formula  symmetry  case  experiment  functional  result
NaLiCrO4  Cmcm  -  -  Boltzmann equation in the hybrid HSE06  proportion of κ_lat carried by interband phonon tunnelling at room temperature in HSE06 13.66 %; ratio of maximum to minimum directional lattice thermal conductivity at room temperature from the Boltzmann transport equation with HSE06 2.30; min. principal κL (300 K, BTE, HSE06) 1.56 W/m·K; mode-averaged phonon linewidth normalized by frequency at room temperature with the HSE06 hybrid functional 7.4 %; HSE06-BTE ⟨κl⟩ at room temperature 2.46 W/m·K
ullmannite-type IrSbSe  P213  -  density = 11.04 g/cm³ (pyrite type, 298 K, ordered, X-ray density)  r2SCAN  volumetric mass density 10.80 g/cm^3; energy relative to the most stable decomposition products -120 meV atom⁻¹; cohesive energy (E_coh) 4.61 eV per atom
Ag2Ga2TeS3  C2  temperature: 600, bands: hse06, carriers: holes, doping: 19  -  strained cells' stresses (r2SCAN)  longitudinal elastic constant supplied to AMSET 83 GPa
Sc6Co5  Immm  -  -  r2SCAN  highest magnetic moment on any atom 1.21 Bohr magnetons; magnetisation μ0M 0.00 T; magnitude of the spin polarization at the Fermi level 0.00 %; magnetic energy difference ΔE = E_other − EFM (lowest-energy other order) -45 meV per magnetic atom
lithium nickel phosphate  Pnma  -  ordered moment = 2.2 μB (for Ni, give or take 0.2, at 5 K, by neutron diffraction, on a single crystal)  r2SCAN+U  highest magnetic moment on any atom 1.73 Bohr magnetons; magnetisation μ0M 0.00 T; magnetic energy difference ΔE = E_other − EFM (lowest-energy other order) -8 meV per magnetic atom
Ho6HgSe4  Cmcm  -  -  Meep, on r2SCAN  wire grid polarizer contrast ratio at 365 nm 13.3 dB; WGP transmittance at 365 nm 64 %
CaMoN3  C2/m  -  -  HSE06  calculated band-gap energy 1.8 eV
Sc3Ni2Si3  Cmcm  -  -  phonons alone in r2SCAN, at 300 K  electronic mean free path ℓ at room temperature from r²SCAN, with any spin–orbit coupling correction included 7.2 nm; ρph(300 K) 41.46 μΩ cm